Formula; Symmetry; Method; Remark; Theoretical energy band gap [eV]; lab value
Y2BiIrO8; Cmmm, No. 65; HSE; -; 2.26; -
Ce2CuScS5; Cmc21, No. 36; r²SCAN; -; 0.26; -
CsH2ClF8; P-1, No. 2; HSE; -; 3.98; -
ordered CdSnAs1.5P0.5; C2, No. 5; HSE; -; 0.51; -
sodium ferrate(V) (Na3FeO4); P2/c, No. 13; HSE; -; 2.45; -
Fr4Be3O5; C2/c, No. 15; r²SCAN; -; 3.19; -
UAuGe; P63/mmc, No. 194; r²SCAN; -; 0.00; -
C22H8F8I4; P-1, No. 2; HSE; -; 3.80; -
NiZrS2; Pnma, No. 62; HSE; -; 0.53; -
Dy4Bi2S9; Pnma, No. 62; HSE; 4f levels left out; 1.69; -
C12H16K2MgN12O16; C2/m; HSE; -; 6.13; -
Hf2V4Cu3C3; C2/c; r²SCAN; -; 0.00; -
CsFe2PuCl8; C2, No. 5; HSE; -; 2.97; -
cesium metatitanate (Cs2TiO3); Cmcm, No. 63; HSE; -; 5.11; -
Ce2Co2Ge2C; C2/m, No. 12; HSE; -; 0.00; -
Ti5TaO12; C2/m, No. 12; HSE; -; 0.70; -
CrB-type ThIr; -; r²SCAN; -; 0.00; band gap = 0 eV (a metal, no gap)
NaNiIO6; P312, No. 149; HSE; -; 3.19; -
Cs2CdTiS4; Fddd, No. 70; HSE; -; 3.33; -
BaNi4Bi12; Im-3; r²SCAN+rVV10; -; 0.00; -
HgBeSe2; I-42d, No. 122; GW (G0W0 from r²SCAN); -; 2.08; -
ScSbSe; P4/nmm, No. 129; HSE; -; 0.00; -
CeAgPb; P63mc, No. 186; HSE; -; 0.00; -
CaPaF6; Fm-3m, No. 225; HSE; -; 3.54; -